DFT results

Compound & Symmetry & observed & Theory & Remark & Incompressibility [GPa] \\
\hline
fcc copper & - & bulk modulus = 137 GPa (300 K) & PET-OMat-S (machine-learned potential) & - & 145 \\
trigonal PbGe$_3$ & #156 & - & SevenNet-l3i5 (machine-learned potential) & - & 49 \\
BiSbSe2Te & R3m & BiSbSe2Te (alloy, R-3m): bulk modulus = 46.5 GPa (high-pressure X-ray diffraction) & PET-OMat-S+D3(BJ) (machine-learned potential) & - & 33 \\
tetragonal HfVN$_2$ & #123 & - & SevenNet-0 (machine-learned potential) & - & 287 \\
rock-salt germanium carbide & #225 & - & DFT (r2SCAN) & - & 186 \\
orthorhombic Cd$_2$Hg$_2$S$_3$Se & #25 & - & Stillinger-Weber (force field) & - & 61 \\
trigonal CaMg$_2$Sb$_2$ & #164 & - & MACE-MPA-0+D3(BJ) (machine-learned potential) & - & 44 \\
CoAg & P-6m2 & - & PET-OMat-S (machine-learned potential) & - & 125 \\
trigonal tellurium & #152 & bulk modulus = 23.3 GPa (298 K) & DFT (r2SCAN) & doubtful: it relaxed to a cell whose proportions differ from the given one's by over 8% & 16 \\
zinc-blende SiGe & F-43m & - & r2SCAN+rVV10 & - & 86 \\
wurtzite CdTe & P63mc & CdTe (F-43m): bulk modulus = 42.1 GPa & Stillinger-Weber (force field) & - & 43 \\
tetragonal Sr$_2$SnNbO$_6$ & #123 & - & DFT (PBE) & - & 78 \\